First-principles data

- TeSe3 [P4/mmm], +0.8% uniaxial strain along [001]: DFT (PBEsol) (remark: without LO-TO splitting) top zone-centre optical mode 169 cm⁻¹
- wurtzite SiGe [P6₃mc]: revPBE calculated smallest direct gap 0.511 eV
- TiS₂ [P3̄m1]: PBE+D3(BJ) elastic tensor component C13 11.92 GPa, elastic tensor component C33 59.46 GPa, elastic tensor component C44 21.01 GPa, ν (Hill average) 0.193
- CoCuGaSb [Pmc21]: SevenNet-l3i5 (machine-learned potential) ΔE_f -0.07 eV/atom
- TaWC₂ [Pmm2], +2% biaxial strain in the (001) plane: DFT (PBE) electronic DOS in a window of about ±0.2 eV centered on the Fermi energy 0.642 states/eV per atom, mean Fermi speed 3.612 10⁵ m/s, strain energy E_s 18.88 meV/atom, mean biaxial stress (tension positive) 13.40 GPa
- InGaPAs [I212121]: DFT-LDA (remark: doubtful: the gap is so narrow that the bands may be inverted) conduction-band effective mass 0.03 m0
- CuVSSe [Pmm2]: DFT (PBEsol) electronic DOS in a window of about ±0.2 eV centered on the Fermi energy 0.412 states/eV per atom, mean Fermi speed 2.542 10⁵ m/s, spin polarization around the Fermi energy 99.76 %, highest spin magnetic moment among all atomic sites 1.817 Bohr magnetons
- β-Si3N4 [P63/m], +1% uniaxial strain along [1-100]: GFN1-xTB (tight binding) calculated smallest direct gap 5.124 eV; vs measured: unstrained Si3N4 (cubic spinel, Fd-3m): band gap 4.8 eV (powder, soft X-ray absorption and emission spectroscopy)